r2SCAN meta-GGA predicts that CrCo$_{2}$B$_{4}$ (space group Immm, orthorhombic) has a cell volume per atom of 7.6 Å^3/atom.

HSE06 hybrid DFT predicts that AgMg2AlS4 (space group Pmn21) has a cell volume per atom of 22.2 Å^3/atom.

r2SCAN meta-GGA gives Pt12Si5 (space group I4/m) a cell volume per atom of 14.8 Å^3/atom.

As measured, Sr2CuO2Cl (P3121) has a volume of 21.34 Å³/atom (diffraction). r2SCAN meta-GGA gives Sr$_{2}$CuO$_{2}$Cl (space group R-3m, rhombohedral) a cell volume per atom of 21.3 Å^3/atom.

r²SCAN+U+rVV10 predicts that Li5Cu2Fe5O12 (space group Imm2) has a cell volume per atom of 9.0 Å^3/atom.

As measured, TiGeSb (P4/nmm) has a volume of 18.76 Å³/atom (295 K, diffraction). r2SCAN meta-GGA predicts that TiGeSb (space group P4/nmm, tetragonal) has a cell volume per atom of 18.9 Å^3/atom.

Experiment gives P (Cmce) a volume of 19.03 Å³/atom (293 K, diffraction). r2SCAN meta-GGA predicts that black phosphorus (P) (space group Cmce) has a cell volume per atom of 20.7 Å^3/atom.

HSEsol gives In$_{2}$SnSe (space group I-42d, tetragonal) a cell volume per atom of 31.9 Å^3/atom.

DFT (PBEsol) predicts that ScVSi (space group P4/nmm, tetragonal) has a cell volume per atom of 16.1 Å^3/atom.

Experiment gives Cs2SiP2 (Ibam) a volume of 32.66 Å³/atom (diffraction). HSE06 hybrid DFT predicts that Cs$_{2}$SiP$_{2}$ (space group Ibam, orthorhombic) has a cell volume per atom of 33.6 Å^3/atom.

r2SCAN meta-GGA gives Ba$_{2}$CaTeO$_{6}$ (space group Fm-3m, cubic) a cell volume per atom of 14.8 Å^3/atom.

r2SCAN meta-GGA predicts that Ho$_{2}$Mg$_{3}$Ni$_{2}$ (space group Cmmm, orthorhombic) has a cell volume per atom of 21.1 Å^3/atom.